DFT results

| Formula | Symmetry | Case | Method | Remark | Result | observed |
|---|---|---|---|---|---|---|
| Mn4C2PSe | P-6m2, No. 187 | - | HSE06 | doubtful | bulk modulus K 98 GPa | - |
| BaScSiF | P4/nmm | - | HSE06 | - | calculated bandgap 1.38 eV | - |
| Th-Bi compound ThBi | R-3m, No. 166 | uniaxially strained by +1% along [0001] | PBEsol | - | mean atomic volume 29.9 Å³/atom | - |
| Pb2Hg2STe3 | C2/m, No. 12 | - | PBEsol | - | average DOS within approximately ±0.2 eV of the Fermi level 0.320 states/eV per atom | - |
| Hf4Zr4Mo3WIr4 | P-43m, No. 215 | - | r2SCAN | - | average DOS within approximately ±0.4 eV of the Fermi level 0.765 states/eV per atom | - |
| D019 Ti3In | P63/mmc | -1% biaxial strain in the (0001) plane | PET-OMat-S (machine-learned potential) | - | E(ε) − E(0) 1.842 meV/atom; average in-plane stress (tensile positive) -1.956 GPa | - |
| Zr-Ti-Pd compound ZrTiPd2 | P4/mmm, No. 123 | - | r2SCAN | - | average DOS within approximately ±0.2 eV of the Fermi level 0.814 states/eV per atom; average electron speed at the Fermi level 4.105 10⁵ m/s | - |
| barium bismuth oxide (Ba3Bi4O9) | R32, No. 155 | - | MACE-MPA-0 (machine-learned potential) | - | enthalpy of formation -1.91 eV atom⁻¹ | - |
| t-Se | - | uniaxially strained by +1.5% along [11-20] | r²SCAN+D3(BJ) | - | mean atomic volume 27.2 Å³/atom | unstrained Se (P3121): volume = 27.26 Å³/atom (diffraction) |
| Co-Ir-Ni compound Co3IrNi2 | P2/m, No. 10 | - | LDA (VWN) | - | average DOS within approximately ±0.2 eV of the Fermi level 1.282 states/eV per atom; electron spin polarization in an energy window around EF -50.45 %; largest atomic spin magnetic moment 1.642 μ_B | - |
| Sn2SeTe | Cm, No. 8 | - | rev-vdW-DF2 | doubtful: the gap is so narrow that the bands may be inverted | CBM effective mass 0.18 mₑ | - |
| MoTlOCl4 | C2, No. 5 | - | r²SCAN+rVV10 | - | enthalpy of formation -1.43 eV atom⁻¹ | - |
| AlIn3Ga4N6Sb2 | Pm, No. 6 | - | PBEsol | - | enthalpy of formation -0.17 eV atom⁻¹ | - |
| GdNiPb2 | P4/nmm | on the lattice of GdNiSb2 | r2SCAN | - | magnetization M 1.81 μB per atom | - |
| Hf-Au-Ga compound HfAuGa | P-62m, No. 189 | - | HSE06 | - | mean atomic volume 18.2 Å³/atom | - |
| Zn2SnHfO6 | R3 | - | SevenNet-l3i5 (machine-learned potential) | - | enthalpy of formation -2.08 eV atom⁻¹ | - |